cubic ordered Na0.5Li0.5Pt2 (F-43m) by PBEsol (remark: doubtful) => near-Fermi-level density of states (DOS, window half-width ≈ 0.4 eV) 0.385 states/eV per atom
rock-salt YN (Fm-3m), (001) surface, 9.8 Å film by PBEsol => calculated direct band gap 0.207 eV; vs experiment: bulk YN (Fm-3m): smallest direct gap 1.45 eV (powder, optical absorption edge)
trigonal TaWMoN3 (P3m1), Ta-site Bi, 1 in 4 by PBEsol => near-Fermi-level density of states (DOS, window half-width ≈ 0.4 eV) 0.470 states/eV per atom
CaMgH4 (P21/m) by PBE => lowest Γ-point phonon frequency excluding acoustic modes (imaginary reported as negative) 106.1 cm-1
alpha-quartz SiO2 (P3_221), neutral Si monovacancy, 27-atom cell by PBE => mean outward relaxation of the nearest neighbours around the defect -0.094 Å, displacement d_max of the most displaced host atom 0.461 Å
ScAlN2 (R-3m), (11-20) surface, 7.6 Å film by PBEsol => surface energy γ 2.94 J m-2
hexagonal SrCuSb (P6_3/mmc), Sb-site Sn, 1 in 8 by r2SCAN => near-Fermi-level density of states (DOS, window half-width ≈ 0.4 eV) 0.127 states/eV per atom
tetragonal Y2PCl3 (P4/mmm), P-site S, 1 in 4 by PET-OMat-S (machine-learned potential) => energy of substitution -1.92 eV
A15 Nb3Ga (Pm-3n), Nb-site W, 1 in 24 by optB88-vdW => near-Fermi-level density of states (DOS, window half-width ≈ 0.4 eV) 1.244 states/eV per atom
orthorhombic Sc6InN7 (Immm), neutral Sc monovacancy (site 3 of 3), 28-atom cell, from the pure elements by revPBE (remark: doubtful: it includes the strain energy of another functional's geometry) => E_f 8.99 eV
cubic Cu3AgBr4 (P-43m) by r²SCAN+D4 => directionally averaged hole effective mass (harmonic mean) 0.666 mₑ, GH 5.03 GPa, VRH Young's modulus 14.58 GPa, highest Gamma-point phonon wavenumber of the calculated cell 166.6 cm-1, mixing energy relative to AgBr and CuBr in the F-43m structure 9.378 meV/atom, VRH Poisson's ratio 0.448
LiIrGa2, (110)-oriented film, about 8 Å thick, with Ag for the outermost Li by RPBE => near-Fermi-level density of states (DOS, window half-width ≈ 0.2 eV) 0.438 states/eV per atom
Al2Ga4Se3S3, atomically thin sheet by PBE (remark: doubtful) => electron effective mass m* 0.26 mₑ
orthorhombic Ni3Sn (Pmmn), neutral Ni monovacancy (site 1 of 2), 32-atom cell by r2SCAN => near-Fermi-level density of states (DOS, window half-width ≈ 0.4 eV) 0.765 states/eV per atom
monoclinic FeC2N2Te2 (C2/m) by rev-vdW-DF2 => mean interlayer d-spacing 6.093 Å
AgCdSb3 (I4mm), sheet, 3 layers by rVV10 => cleaving energy 0.56 J m-2
orthorhombic In3AsSb2(100) (Imm2), 9.2 Å film by HSE03 => calculated Eg 1.16 eV
wurtzite GaP (P63mc), (10-10) surface, 10.1 Å film by revPBE => IP 5.16 eV; vs experiment: GaP (F-43m): ionisation energy 6.05 eV
trigonal ordered AlSe0.5S0.5 (P3m1) by MACE-MPA-0+D3(BJ) (machine-learned potential) => V/N 23.4 Å3/atom
monoclinic Ni2Cu3(001) (C2/m), 4.0 Å film by r²SCAN+rVV10 (remark: doubtful) => near-Fermi-level density of states (DOS, window half-width ≈ 0.2 eV) 1.407 states/eV per atom
galena (PbS), (001)-oriented surface, 6.0 Å film by r2SCAN => electron affinity (EA) 2.54 eV; vs experiment: PbS (Fm-3m): electron affinity 4.6 eV (300 K)
tetragonal Ti4CN(100) (I-4m2), 4.2 Å film by r2SCAN (remark: doubtful: it includes the strain energy of another functional's geometry) => surface energy γ 1.96 J m-2
SnSiO4 (C2), (100) surface, 9.9 Å film by PBE+D3 => IP 6.91 eV
orthorhombic Sc4AlInN6 (Cmmm) by PBE => calculated density 4.952 g/cm³, average distance from each atom to its closest neighbor 2.177 Å, unit-cell parameter a 4.499 Å, lattice parameter b 13.46 Å, lattice parameter c 4.492 Å, average distance from In to its 6 nearest neighbors 2.275 Å
orthorhombic FeCoPt2 (Pmmm) by PBEsol => near-Fermi-level density of states (DOS, window half-width ≈ 0.2 eV) 1.034 states/eV per atom, ⟨vF⟩ 2.993 10⁵ m/s, spin polarization around the Fermi energy -59.88 %, maximum site-projected spin moment 2.934 μB
Ti, (0001)-oriented film, about 14 Å thick, with Ag for the outermost Ti by PBE => near-Fermi-level density of states (DOS, window half-width ≈ 0.2 eV) 1.019 states/eV per atom
BaSrO2, (11-20) film, about 8 Å thick ({110} on the underlying cubic axes), with Pb for the outermost Ba by WC => calculated direct band gap 2.914 eV
monoclinic NbW3Te8 (Pm), Nb-site vanadium, 1 in 4 by PBE+D3(BJ) => unit-cell parameter a 6.346 Å, lattice parameter b 3.499 Å, lattice parameter c 13.27 Å, average distance from the dopant site to its 8 nearest neighbors 2.753 Å, per-atom volume change ΔV/V0 -0.560 %
monoclinic WTi5C6 (C2/m) by LDA => V/N 9.7 Å3/atom
cubic ordered Ta0.5Nb0.5 (Pm-3m) by PBE => B0 184 GPa
monoclinic Ag3O4(010) (P2_1/c), 13.8 Å film by PBEsol => vacuum work function 6.14 eV
cubic V (Im-3m), neutral C at an interstitial site, 32-atom cell, from the pure elements by PBE (remark: doubtful) => E_f -0.97 eV